Q: What does DFT-r2SCAN give for purple plague (AuAl2) (Fm-3m) (+2% uniaxial strain along [110])?
A: The D(E) averaged from about 0.2 eV below to about 0.2 eV above EF is 0.293 states/eV per atom, the mean carrier speed at the Fermi energy is 11.09 10⁵ m/s, the strain energy Es is 2.403 meV per atom and the longitudinal stress in uniaxial tension (+) or compression (−) is 2.380 GPa.

Q: What does DFT-PBEsol give for V6CrGe (Pm-3) (at 9 GPa)?
A: The D(E) averaged from about 0.2 eV below to about 0.2 eV above EF is 0.780 states/eV per atom.

Q: What does WC give for monoclinic VTiN2 (C2/m, monoclinic)?
A: The D(E) averaged from about 0.2 eV below to about 0.2 eV above EF is 0.368 states/eV per atom.

Task: estimate the MS1 result for Ti4Ni5Ga (P4/mmm).
Answer: D(E) averaged from about 0.2 eV below to about 0.2 eV above EF 0.999 states/eV per atom

Task: estimate the DFT-PBEsol result for trigonal In2AgAu (P3m1, trigonal) (at 3 GPa).
Answer: D(E) averaged from about 0.2 eV below to about 0.2 eV above EF 0.328 states/eV per atom

Task: estimate the DFT-PBEsol result for IrCo4 (C2/m).
Answer: D(E) averaged from about 0.2 eV below to about 0.2 eV above EF 1.490 states/eV per atom, spin polarization near EF -21.09 % and largest on-site spin moment 1.506 Bohr magnetons

Task: estimate the DFT-HSE06 result for orthorhombic chrome carbide (Cmcm, orthorhombic) (+2.4% strain along the [010] axis, no transverse cell relaxation).
Answer: D(E) averaged from about 0.2 eV below to about 0.2 eV above EF 0.406 states/eV per atom, strain energy Es 8.741 meV per atom and longitudinal stress in uniaxial tension (+) or compression (−) 13.28 GPa

Q: What does WC give for tetragonal iron disilicide?
A: The D(E) averaged from about 0.2 eV below to about 0.2 eV above EF is 0.403 states/eV per atom and the mean carrier speed at the Fermi energy is 2.334 10⁵ m/s.

Task: estimate the DFT-r2SCAN result for C15 Rh2Eu (biaxially strained by -3.6% in the (001) plane).
Answer: D(E) averaged from about 0.2 eV below to about 0.2 eV above EF 2.205 states/eV per atom, spin polarization near EF 78.05 %, largest on-site spin moment 6.422 Bohr magnetons, strain energy Es 27.88 meV per atom and average in-plane stress (tensile positive) -7.157 GPa

Q: What does PBEsol+D3(BJ) give for ZnGa5 (Cmmm)?
A: The D(E) averaged from about 0.2 eV below to about 0.2 eV above EF is 0.346 states/eV per atom.

Task: estimate the SCAN+rVV10 result for Au2HgSnS2Te2 (Fmm2).
Answer: D(E) averaged from about 0.2 eV below to about 0.2 eV above EF 0.144 states/eV per atom

Task: estimate the WC+SOC result for tetragonal Ir2MoCd (P4/mmm, tetragonal).
Answer: D(E) averaged from about 0.2 eV below to about 0.2 eV above EF 0.582 states/eV per atom and mean carrier speed at the Fermi energy 5.524 10⁵ m/s

Task: estimate the r2SCAN-L result for L21 AlCo2Ti (under uniaxial strain of +3% in the [001] direction).
Answer: D(E) averaged from about 0.2 eV below to about 0.2 eV above EF 0.369 states/eV per atom, mean carrier speed at the Fermi energy 3.365 10⁵ m/s, spin polarization near EF 99.75 % and largest on-site spin moment 0.660 Bohr magnetons
Experimentally, unstrained AlCo2Ti (Fm-3m) has an ordered moment of 0.35 μB (for Co).

Q: What does DFT-PBEsol give for orthorhombic Zn2ZrHf5O2 (Amm2, orthorhombic) (at 4 GPa)?
A: The D(E) averaged from about 0.2 eV below to about 0.2 eV above EF is 0.634 states/eV per atom.

Task: estimate the SOGGA result for rhombohedral titanium diselenide (R-3m, rhombohedral).
Answer: D(E) averaged from about 0.2 eV below to about 0.2 eV above EF 0.309 states/eV per atom and mean carrier speed at the Fermi energy 3.817 10⁵ m/s

Task: estimate the DFT (LDA) result for orthorhombic Ag5Si (Amm2, orthorhombic).
Answer: D(E) averaged from about 0.2 eV below to about 0.2 eV above EF 0.316 states/eV per atom